Computed values

## Sn2P2S6 (Pc), on the r2SCAN structure
HSE06 with spin-orbit coupling results
computed energy gap: 2.8 eV

## LiSrBO₃ (P2₁/c), using the r²SCAN-relaxed structure
r2SCAN0 results
computed energy gap: 7.3 eV
observed: LiSrBO3 (P21/c): optical gap = 5.81 eV (powder, Gd-doped phosphor study, sol-gel, diffuse reflectance)

## alpha-indium(I) chloride, structure from r2SCAN with the rVV10 vdW correction
CAM-B3LYP results
computed energy gap: 5.3 eV

## Cu3SbSe3 (Pnma), on the r2SCAN structure
LC-ωPBE results
computed energy gap: 5.5 eV
observed: band gap = 0.95 eV (powder, 295 K, optical absorption edge)

## CaZn₂P₂ (P3̄m1), using the r²SCAN-relaxed structure
CAM-B3LYP results
computed energy gap: 4.0 eV

## tungsten oxytetrafluoride (WOF₄) (P1̄)
r2SCAN meta-GGA results
computed energy gap: 4.9 eV

## zirconium trisulfide (ZrS₃) (P2₁/m)
HSE06+D3 results
computed energy gap: 1.9 eV
observed: band gap = 2.0 eV (roughly, at an unstated temperature)

## elpasolite cesium silver bismuth bromide
r2SCAN-L results
computed energy gap: 1.6 eV
observed: band gap = 2.02 eV

## 1T-hafnium ditelluride
r2SCANh results
computed energy gap: 0.3 eV

## strontium lithium nitridoaluminate (LiSrAl₃N₄) (P1̄), using the r²SCAN-relaxed structure
QSGW results
computed energy gap: 5.7 eV
observed: optical gap = 4.7 eV

## BSb (F-43m)
PBE0 results
computed energy gap: 1.9 eV

## BaMn₂Sb₂ (I4/mmm)
DFT (PBEsol) results
computed energy gap: 0.0 eV
observed: band gap = 0.41 eV (tetragonal ThCr2Si2-type, four-probe electrical resistivity)